Calculated properties

| Formula | Space group | System | Functional | Volume [Å³/atom] | observed |
|---|---|---|---|---|---|
| TiIrPd2Si4 | Pm | - | PW91 | 15 | - |
| cubic indium mononitride | - | - | SCAN | 15 | InN (P63mc): volume = 15.39 Å³/atom (diffraction) |
| BC8 germanium | - | - | r2SCAN | 21 | Ge (Fd-3m): volume = 22.64 Å³/atom (298 K, diffraction) |
| CdHgSSe | P3m1 | - | PBEsol | 27 | - |
| InGaNSb | Pmm2 | - | r2SCAN | 21 | - |
| YScAl2O6 | P-3m1 | - | r2SCAN | 11 | - |
| MgSc2V2Cd | Cmmm | +0.8% biaxial strain in the (001) plane | MACE-MPA-0 (machine-learned potential) | 20 | - |
| VSiC2 | P63mc | - | r2SCAN | 11 | - |
| PtNiTe2 | P-3m1 | -1.5% uniaxial strain along [1-100] | PBE | 20 | - |
| copper chromium disulfide | R-3m | - | PBEsol | 18 | CuCrS2 (R3m): volume = 16.35 Å³/atom (diffraction) |
| ZrTi3Si8 | Amm2 | -0.75% uniaxial strain along [100] | PBEsol | 14 | - |
| TiWO5 | Amm2 | +0.75% biaxial strain in the (100) plane | LDA | 13 | - |